PtOs2W2 (Cmcm) was studied in DFT (r2SCAN), where its enthalpy of formation equals -0.1 eV per atom.
Within the study of doping limits (r2SCAN, against HSE06's band edges), ZnCs2O2 (I4/mmm) is found to have a VBM-referenced Fermi energy at the hole-doping limit of 0.56 eV and an n-type Fermi-level pinning position below the conduction band edge of -0.19 eV.
lucabindiite (KAs4O6Cl) was studied in vdW-DF3-opt2, where its V/N equals 18 Å³ per atom. In the lab, it shows a volume of 17.68 Å³/atom (diffraction).
Within DFT (r2SCAN), LiNb2Se4 (Pnnm) is found to have an enthalpy of formation of -1.2 eV per atom.
A (100) slab of Ca3Si4 (C2/c) was studied in DFT (r2SCAN), where its surface formation energy equals 0.6 J/m2.
BeCsBN2 (Cm) was studied in r2SCAN+rVV10, where its mass per unit volume equals 4.20 g/cm3 and its cohesive energy equals 5.17 eV per atom.
A (0001) slab of AlSrSi (P63/mmc) was studied in RPBE, where its Ea(NH3(g) dissociative adsorption, RPBE) equals 0.41 eV, its dissociation barrier of adsorbed NH3 (RPBE) equals 1.12 eV, its ETS for NH3 dissociation in RPBE equals 0.41 eV, its non-dissociative NH3 adsorption energy with the RPBE functional equals -0.71 eV and its final-state energy EFS for NH3 dissociation (adjacent fragments, RPBE) equals 0.05 eV.
Within r2SCAN+rVV10, the (110) surface of HfAu2 (I4/mmm) is found to have a surface formation energy of 1.5 J/m2.